NaTlCl4 [I41/a, No. 88]
functional: DFT-r2SCAN
volume: 26.8 Å^3/atom

Cu2ZnGa [P-3m1, No. 164]
functional: DFT-r2SCAN
volume: 13.5 Å^3/atom

NaSbSe2 [Fd-3m, No. 227]
functional: DFT-r2SCAN
volume: 25.7 Å^3/atom

ZnAl2SiP4 [P-42m, No. 111]
functional: r²SCAN+rVV10
volume: 19.6 Å^3/atom

ZrZnGaAl [I4/mmm, No. 139]
functional: DFT-r2SCAN
volume: 17.0 Å^3/atom

Zr6TcPb2 [P-62m, No. 189]
functional: DFT-r2SCAN
volume: 22.5 Å^3/atom

Ca2ZnP2 [Pmmn, No. 59]
functional: DFT-r2SCAN
volume: 22.0 Å^3/atom

LiSbSe2 [C2/c, No. 15]
functional: r²SCAN+rVV10
volume: 23.5 Å^3/atom

BiTaO4 [P-1]
functional: DFT-HSE06
volume: 13.7 Å^3/atom
measured: BiTaO4 (Pnna): volume 13.72 Å³/atom (diffraction)

Ta3N4 [Amm2, No. 38]
functional: DFT-r2SCAN
volume: 10.4 Å^3/atom

LiMgAgHg [F-43m]
functional: DFT-r2SCAN
volume: 17.9 Å^3/atom

BaAg2Zn [R-3m, No. 166]
functional: DFT-r2SCAN
volume: 26.4 Å^3/atom

Ra2AcTaO6 [R3, No. 146]
functional: DFT-HSE06
volume: 18.4 Å^3/atom

NaAlTe2 [I4/mcm, No. 140]
functional: DFT-r2SCAN
volume: 29.4 Å^3/atom

Ti3B2N2 [R-3m]
functional: DFT-PBE
volume: 9.2 Å^3/atom

AgIn2AsSe2 [R3m, No. 160]
functional: r²SCAN+rVV10
volume: 26.1 Å^3/atom

KSb2 [C2/m, No. 12]
functional: r²SCAN+rVV10
volume: 35.0 Å^3/atom

CaRuH3 [Pm-3m, No. 221]
functional: DFT-r2SCAN
volume: 9.5 Å^3/atom

Ac3SnC [Pm-3m, No. 221]
functional: r²SCAN+rVV10
volume: 32.0 Å^3/atom

ε-NiIn
functional: r²SCAN+rVV10
volume: 16.8 Å^3/atom

Hg3SnF6 [P-1, No. 2]
functional: r²SCAN+rVV10
volume: 17.1 Å^3/atom

HfAu2Zn [P4/mmm]
functional: DFT-r2SCAN
volume: 17.3 Å^3/atom

CuCl [P42/ncm]
functional: DFT-r2SCAN
volume: 22.5 Å^3/atom
measured: CuCl (P63mc): volume 21.25 Å³/atom (diffraction)

LuInO2 [R3m, No. 160]
functional: r²SCAN+rVV10
volume: 16.4 Å^3/atom